Calculated properties

* Ga2Al3 in C2/m, In substituting for Ga, 1 in 12: r2SCAN+D3(BJ)-ATM (remark: doubtful) density of states N(E) averaged over approximately E_F ± 0.4 eV 0.337 states/eV per atom
* ordered Sc0.75In0.25N in P2/c, monoclinic: r2SCAN unit-cell edge length a 5.561 Å, b lattice parameter 6.438 Å, c lattice constant 5.581 Å
* MnNiCl4 (manganese nickel chloride), nanosheet: r2SCAN magnetization M 1.17 μB per atom
* beta-Si3N4 in P63/m, (0001) surface, 4.4 Å film: PBEsol surface energy per unit area 3.04 J/m^2; vs expt.: Si3N4 (phase not stated): mean surface energy = 1.8 J/m² (clean powder)
* TiNbAlC (titanium niobium aluminum carbide) in P-3m1, trigonal, (11-20) surface plane, t_film = 7.7 Å: r2SCAN (remark: doubtful: it includes the strain energy of another functional's geometry) surface energy per unit area 2.66 J/m^2
* ordered BiSbSe0.5Te2.5, substitutional tin impurity at the antimony site (SnSb) in a sheet, 1 of 4 replaced: PBEsol (remark: doubtful) ΔE_sub 0.06 eV
* rutile HfO2 in P42/mnm, tetragonal: MACE-MPA-0 (machine-learned potential) V/N 12.7 Å³/atom; vs expt.: HfO2 (P21/c): volume = 11.53 Å³/atom (diffraction)
* rock-salt TiN in Fm-3m: LDA (remark: doubtful: the k-mesh, or the interpolation on it, may be too coarse) density of states N(E) averaged over approximately E_F ± 0.4 eV 0.391 states/eV per atom
* HfSeTe in P3m1, trigonal, nanosheet, 1-layer-thick film: LDA+SOC density of states N(E) averaged over approximately E_F ± 0.2 eV 0.238 states/eV per atom
* Mo4Se3S5 in Cm, neutral Mo vacancy (site 1 of 4), 24-atom cell: r2SCAN+D3(BJ) average outward displacement of the defect's nearest neighbors 0.037 Å, maximum host-atom displacement Δr_max 0.483 Å
* WGeSi in Amm2, orthorhombic, neutral antisite tungsten on the germanium sublattice (WGe) (next to 2 Ge, 3 Si and 5 W), 24-atom host supercell, chemical potentials taken from the elemental phases: PBEsol defect formation energy 2.60 eV
* beta-ZrNI, neutral vacant nitrogen site (VN), 24-atom host supercell, chemical potentials taken from the elemental phases: PBE+D3(BJ) defect formation energy 3.11 eV